First-principles data

Task: estimate the PET-OMat-S+D3(BJ) (machine-learned potential) result for C<sub>26</sub>H<sub>10</sub>N<sub>4</sub> (P-1) (at 2 GPa) (remark: without LO-TO splitting).
Answer: ω<sub>max</sub>(Γ) 3170 cm^-1

Q: What does EAM (force field) give for Co<sub>2</sub>Pt<sub>2</sub>Cu<sub>3</sub> (I4mm) (remark: without LO-TO splitting)?
A: The ω<sub>max</sub>(Γ) is 273 cm^-1.

Task: estimate the PET-OMat-S+D3(BJ) (machine-learned potential) result for MgZn7S8 (I-42m) (remark: without LO-TO splitting).
Answer: ω<sub>max</sub>(Γ) 392 cm^-1

Q: What does PET-MAD-S 1.6 (machine-learned potential) give for TaNb<sub>2</sub>VN<sub>4</sub> (Pmm2) (remark: without LO-TO splitting)?
A: The ω<sub>max</sub>(Γ) is 761 cm^-1.

Task: estimate the PET-OMAD-S (machine-learned potential) result for CaLaAuCu (F-43m) (remark: without LO-TO splitting).
Answer: ω<sub>max</sub>(Γ) 170 cm^-1

Task: estimate the PET-OMat-S (machine-learned potential) result for Ta<sub>2</sub>Cr<sub>3</sub>Ru (R-3m) (remark: without LO-TO splitting).
Answer: ω<sub>max</sub>(Γ) 356 cm^-1

Task: estimate the DFT-PBEsol result for AuSnBi (P-43m) (remark: without LO-TO splitting).
Answer: ω<sub>max</sub>(Γ) 144 cm^-1

Task: estimate the PET-OMat-S (machine-learned potential) result for MnPd<sub>8</sub> (I4/mmm) (remark: without LO-TO splitting).
Answer: ω<sub>max</sub>(Γ) 192 cm^-1

Q: What does MACE-MPA-0 (machine-learned potential) give for MgBi4O8 (P-1) (remark: without LO-TO splitting)?
A: The ω<sub>max</sub>(Γ) is 512 cm^-1.

Q: What does DFT-PBEsol give for Sc<sub>4</sub>Si<sub>5</sub>Ge<sub>3</sub> (Cm) (remark: without LO-TO splitting)?
A: The ω<sub>max</sub>(Γ) is 387 cm^-1.

Task: estimate the DFT-r2SCAN result for a 2D form of ZrSiTe (+2% uniaxial strain along a shortest lattice vector) (remark: without LO-TO splitting).
Answer: ω<sub>max</sub>(Γ) 338 cm^-1

When Ge (P63/mmc) is measured, the highest zone-centre phonon is 299 cm⁻¹ (4-layer polytype, powder, Raman).
Task: estimate the DFT (LDA) result for hexagonal-diamond Ge (P6<sub>3</sub>/mmc) (remark: without LO-TO splitting).
Answer: ω<sub>max</sub>(Γ) 299 cm^-1

Task: estimate the EAM (force field) result for TaTi5Pt2 (P-4m2) (remark: without LO-TO splitting).
Answer: ω<sub>max</sub>(Γ) 417 cm^-1

Task: estimate the PET-OMat-S (machine-learned potential) result for FeIrPt6 (I4/mmm) (remark: without LO-TO splitting).
Answer: ω<sub>max</sub>(Γ) 209 cm^-1

Q: What does DFT-PBEsol give for Sc6PtSe2 (P-62m) (remark: without LO-TO splitting)?
A: The ω<sub>max</sub>(Γ) is 275 cm^-1.

Task: estimate the rVV10 result for C<sub>18</sub>H<sub>12</sub>N<sub>6</sub>NiS<sub>4</sub> (P-1) (at 2 GPa) (remark: without LO-TO splitting).
Answer: ω<sub>max</sub>(Γ) 3274 cm^-1

Q: What does DFT-HSE06 give for Sc2InO (R-3m) (remark: without LO-TO splitting)?
A: The ω<sub>max</sub>(Γ) is 427 cm^-1.

Q: What does PET-OMat-S (machine-learned potential) give for Sc<sub>5</sub>Bi<sub>4</sub>S (I4/mmm) (remark: without LO-TO splitting)?
A: The ω<sub>max</sub>(Γ) is 324 cm^-1.

Q: What does PET-OMAD-S (machine-learned potential) give for SrSnS<sub>2</sub> (R-3m) (remark: without LO-TO splitting)?
A: The ω<sub>max</sub>(Γ) is 238 cm^-1.

Task: estimate the DFT-PBEsol result for Ga<sub>2</sub>TeS (P4/mmm) (on the lattice of Al2TeS) (remark: without LO-TO splitting).
Answer: ω<sub>max</sub>(Γ) 202 cm^-1

Q: What does DFT-PBEsol give for MgIrLi<sub>2</sub> (I4/mmm) (remark: without LO-TO splitting)?
A: The ω<sub>max</sub>(Γ) is 443 cm^-1.

Task: estimate the PET-MAD-S 1.6+D3(BJ) (machine-learned potential) result for Cu2CdSiSe4 (I-42m) (remark: without LO-TO splitting).
Answer: ω<sub>max</sub>(Γ) 404 cm^-1

Task: estimate the rev-vdW-DF2 result for TiPt<sub>2</sub>Al (P4/mmm) (-3% biaxial strain in the (001) plane) (remark: without LO-TO splitting).
Answer: ω<sub>max</sub>(Γ) 353 cm^-1

Task: estimate the PET-OMat-S (machine-learned potential) result for Dy<sub>2</sub>S<sub>2</sub>Te (I4/mmm) (remark: without LO-TO splitting).
Answer: ω<sub>max</sub>(Γ) 326 cm^-1

Q: What does MACE-MPA-0 (machine-learned potential) give for BaMg<sub>5</sub>Cd<sub>2</sub> (Immm) (remark: without LO-TO splitting)?
A: The ω<sub>max</sub>(Γ) is 233 cm^-1.

Task: estimate the DFT-PBEsol result for Au<sub>2</sub>In<sub>2</sub>SnSb (R3m) (remark: without LO-TO splitting).
Answer: ω<sub>max</sub>(Γ) 131 cm^-1

Q: What does PET-OMAD-S (machine-learned potential) give for Ag<sub>3</sub>Zn (Pm-3m) (on the lattice of Ag3Hg) (remark: without LO-TO splitting)?
A: The ω<sub>max</sub>(Γ) is 140 cm^-1.

Q: What does PET-OMat-S (machine-learned potential) give for TiMo<sub>4</sub>In (F-43m) (remark: without LO-TO splitting)?
A: The ω<sub>max</sub>(Γ) is 298 cm^-1.

Q: What does MACE-MPA-0 (machine-learned potential) give for Sr<sub>2</sub>Rh<sub>4</sub>NiBi<sub>3</sub> (P-4m2) (remark: without LO-TO splitting)?
A: The ω<sub>max</sub>(Γ) is 177 cm^-1.

Task: estimate the MACE-MPA-0 (machine-learned potential) result for Co<sub>3</sub>NiAl<sub>2</sub> (Cm) (remark: without LO-TO splitting).
Answer: ω<sub>max</sub>(Γ) 335 cm^-1

Task: estimate the MACE-MPA-0 (machine-learned potential) result for AsSeO (I4/mmm) (remark: without LO-TO splitting).
Answer: ω<sub>max</sub>(Γ) 394 cm^-1

Q: What does MACE-MPA-0 (machine-learned potential) give for AgCu<sub>2</sub>PO<sub>4</sub> (I-42m) (remark: without LO-TO splitting)?
A: The ω<sub>max</sub>(Γ) is 888 cm^-1.